DFT results

Compound, Symmetry, Case, Method, Volume [Å³ per atom], measured
B8 aluminium phosphide, -, -, HSE06, 15.9, -
mercury peroxide, Pa-3, -, HSE06, 13.6, HgO2 (Pbca): volume 14.62 Å³/atom (diffraction)
GeBi2Se4, R-3m, at 0.5 GPa, optB86b-vdW, 26.7, -
Mg-Ir compound MgIr3, Imm2, -, HSE06, 14.2, -
Ta-Cr compound TaCr7, I4/mmm, -, HSE06, 12.0, -
beryllium cadmium selenide BeCd2Se3, P3m1, -, r2SCAN, 24.8, -
ordered Ba0.5Sr1.5CoPdN, Fmmm, -, r2SCAN, 20.8, -
calcium zinc selenide Ca4ZnSe5, I-4m2, -, PBEsol, 31.6, -